Calculated properties

Task: estimate the r2SCAN meta-GGA result for Ir2Al3 (space group I4/mmm) (remark: the magnetic order is undecided).
Answer: highest magnetic moment on any atom 0.33 Bohr magnetons, J$_s$ 0.00 T, abs(P(E$_F$)) 0.00 % and energetic preference for ferromagnetism over the lowest-lying alternative ordering -1 meV per magnetic atom

Task: estimate the r2SCAN meta-GGA result for FeCo$_4$Si (space group No. 156).
Answer: highest magnetic moment on any atom 3.02 Bohr magnetons, J$_s$ 1.71 T, abs(P(E$_F$)) 57 % and energetic preference for ferromagnetism over the lowest-lying alternative ordering 90 meV per magnetic atom

Task: estimate the r2SCAN meta-GGA result for CsRb$_3$CaP (space group No. 129) (remark: the magnetic order is undecided).
Answer: highest magnetic moment on any atom 0.03 Bohr magnetons, J$_s$ 0.01 T and abs(P(E$_F$)) 1 %

Task: estimate the r2SCAN+rVV10 result for Rb$_5$PdO$_2$Te (space group No. 123).
Answer: highest magnetic moment on any atom 0.44 Bohr magnetons, J$_s$ 0.00 T and energetic preference for ferromagnetism over the lowest-lying alternative ordering -6 meV per magnetic atom

Q: What does r2SCAN meta-GGA give for CrMnSi$_4$ (space group No. 180) (remark: the magnetic order is undecided)?
A: The highest magnetic moment on any atom is 1.16 Bohr magnetons, the J$_s$ is 0.17 T, the abs(P(E$_F$)) is 94 % and the energetic preference for ferromagnetism over the lowest-lying alternative ordering is 2 meV per magnetic atom.

Task: estimate the r2SCAN meta-GGA result for FeBe$_4$Al (space group No. 216).
Answer: highest magnetic moment on any atom 1.82 Bohr magnetons and abs(P(E$_F$)) 0.00 %

Task: estimate the r2SCAN+U result for Bi2NiO6 (space group Pbcn) (remark: the magnetic order is undecided).
Answer: highest magnetic moment on any atom 1.70 Bohr magnetons, J$_s$ 0.00 T, abs(P(E$_F$)) 0.00 % and energetic preference for ferromagnetism over the lowest-lying alternative ordering -6.4 meV per magnetic atom

Q: What does r2SCAN meta-GGA give for TiVC2 (space group P63/mmc)?
A: The highest magnetic moment on any atom is 0.45 Bohr magnetons, the J$_s$ is 0.19 T, the abs(P(E$_F$)) is 37 % and the energetic preference for ferromagnetism over the lowest-lying alternative ordering is 5 meV per magnetic atom.

Q: What does r2SCAN+U give for RaNiO(O$_2$) (space group No. 36)?
A: The highest magnetic moment on any atom is 1.53 Bohr magnetons, the J$_s$ is 0.00 T and the energetic preference for ferromagnetism over the lowest-lying alternative ordering is -355 meV per magnetic atom.

Task: estimate the r2SCAN+U result for Fe$_2$F$_7$ (space group No. 74).
Answer: highest magnetic moment on any atom 4.10 Bohr magnetons, J$_s$ 0.09 T and energetic preference for ferromagnetism over the lowest-lying alternative ordering -52 meV per magnetic atom

Q: What does r2SCAN meta-GGA give for VMn2Co3Ge3 (space group Amm2)?
A: The highest magnetic moment on any atom is 3.58 Bohr magnetons, the J$_s$ is 1.25 T, the abs(P(E$_F$)) is 5 % and the energetic preference for ferromagnetism over the lowest-lying alternative ordering is 92 meV per magnetic atom.

Q: What does r2SCAN+rVV10 give for K$_6$Hf$_2$TiTe$_6$Cl$_3$ (space group No. 162) (remark: the magnetic order is undecided)?
A: The highest magnetic moment on any atom is 1.56 Bohr magnetons and the J$_s$ is 0.00 T.

Task: estimate the r2SCAN meta-GGA result for MnAg$_3$ (space group No. 123).
Answer: highest magnetic moment on any atom 4.26 Bohr magnetons, J$_s$ 0.00 T, abs(P(E$_F$)) 0.00 % and energetic preference for ferromagnetism over the lowest-lying alternative ordering -76 meV per magnetic atom

Q: What does r2SCAN meta-GGA give for NaMnTe2 (space group P-3m1) (remark: the magnetic order is undecided)?
A: The highest magnetic moment on any atom is 4.16 Bohr magnetons, the J$_s$ is 0.43 T, the abs(P(E$_F$)) is 99 % and the energetic preference for ferromagnetism over the lowest-lying alternative ordering is 3 meV per magnetic atom.

Task: estimate the r2SCAN+U result for BaW$_2$O$_6$ (space group No. 12) (remark: the magnetic order is undecided).
Answer: highest magnetic moment on any atom 0.45 Bohr magnetons, J$_s$ 0.17 T and energetic preference for ferromagnetism over the lowest-lying alternative ordering 0.0 meV per magnetic atom

Task: estimate the r2SCAN meta-GGA result for Mn3Co3Ge2As (space group P-62m).
Answer: highest magnetic moment on any atom 3.51 Bohr magnetons, J$_s$ 1.20 T, abs(P(E$_F$)) 31 % and energetic preference for ferromagnetism over the lowest-lying alternative ordering 74 meV per magnetic atom

Task: estimate the r2SCAN+U result for CsK2Na3Mo6O12 (space group P-3m1).
Answer: highest magnetic moment on any atom 1.79 Bohr magnetons, J$_s$ 0.00 T and energetic preference for ferromagnetism over the lowest-lying alternative ordering -59 meV per magnetic atom

Task: estimate the r2SCAN meta-GGA result for Sc$_3$CoRu$_3$In (space group No. 166).
Answer: highest magnetic moment on any atom 1.48 Bohr magnetons, J$_s$ 0.00 T, abs(P(E$_F$)) 0.00 % and energetic preference for ferromagnetism over the lowest-lying alternative ordering -122 meV per magnetic atom

Task: estimate the r2SCAN+rVV10 result for MnAl$_2$Sb$_2$Te (space group No. 156).
Answer: highest magnetic moment on any atom 4.33 Bohr magnetons, J$_s$ 0.00 T and energetic preference for ferromagnetism over the lowest-lying alternative ordering -91 meV per magnetic atom

Q: What does r2SCAN meta-GGA give for YTc$_2$Ge$_2$ (space group No. 139)?
A: The highest magnetic moment on any atom is 1.07 Bohr magnetons, the J$_s$ is 0.33 T, the abs(P(E$_F$)) is 4 % and the energetic preference for ferromagnetism over the lowest-lying alternative ordering is 11 meV per magnetic atom.

Task: estimate the r2SCAN meta-GGA result for rocksalt cerium monosulfide.
Answer: highest magnetic moment on any atom 1.03 Bohr magnetons, J$_s$ 0.00 T, abs(P(E$_F$)) 0.00 % and energetic preference for ferromagnetism over the lowest-lying alternative ordering -13 meV per magnetic atom
As measured, it has an ordered moment of 0.57 μB (for Ce, at a low temperature).

Task: estimate the r2SCAN meta-GGA result for Mg$_2$TiH$_6$ (space group No. 164).
Answer: highest magnetic moment on any atom 0.33 Bohr magnetons, J$_s$ 0.00 T, abs(P(E$_F$)) 0.00 % and energetic preference for ferromagnetism over the lowest-lying alternative ordering -6 meV per magnetic atom

Q: What does r2SCAN+U give for Ba$_3$SrHgMn$_2$O$_9$ (space group No. 150)?
A: The highest magnetic moment on any atom is 2.62 Bohr magnetons, the J$_s$ is 0.00 T and the energetic preference for ferromagnetism over the lowest-lying alternative ordering is -10.4 meV per magnetic atom.

Q: What does r2SCAN meta-GGA give for Mn$_2$SnS$_4$ (space group No. 65)?
A: The highest magnetic moment on any atom is 4.33 Bohr magnetons, the J$_s$ is 0.00 T and the energetic preference for ferromagnetism over the lowest-lying alternative ordering is -94 meV per magnetic atom.